Calculations on Cs3 La1 Lu2 S6 (#8) with DFT-LDA yield an E$_{form}$ of -2.0 eV atom⁻¹. With PET-MAD-S 1.6 (machine-learned potential), we obtain for NbV3W2 (P3m1) an E$_{form}$ of -0.1 eV atom⁻¹. Calculations on O2 S1 Sb2 (#15) with DFT (PBEsol) yield an electron band mass of 0.40 m0. With LDA (VWN), we obtain for Si2GeSn (P3m1) a D(E) averaged from about 0.2 eV below to about 0.2 eV above E$_F$ of 0.133 states/eV per atom. With DFT-LDA, we obtain for Cd1 Hg1 Te4 Zn2 (#82) (remark: doubtful: it includes the strain energy of another functional's geometry) an E$_{form}$ of -0.3 eV atom⁻¹. Calculations on InGaN2 (Cm) with HSE06 hybrid DFT yield a calculated band gap E$_g$ of 1.6 eV. As measured, In0.5Ga0.5N (alloy, wurtzite, P63mc) has a band gap of 1.75 eV (film, 295 K, optical absorption). Calculations on C4 Si1 Ti2 W1 (#156) with PET-OMat-S (machine-learned potential) yield a Hill-averaged shear modulus G$_H$ of 60.64 GPa, an aggregate Young's modulus Y (VRH) of 163.6 GPa, a C$_{11}$ of 269.7 GPa, a C$_{12}$ of 116.6 GPa, a C$_{13}$ of 143.4 GPa and a C$_{33}$ of 282.3 GPa. Calculations on Fe1 Hg1 N1 Ni2 (#123) (on the lattice of FeNi2ZnN) with DFT (PBEsol) yield a lowest zone-center optical phonon frequency (negative if imaginary) of 144.9 cm^-1.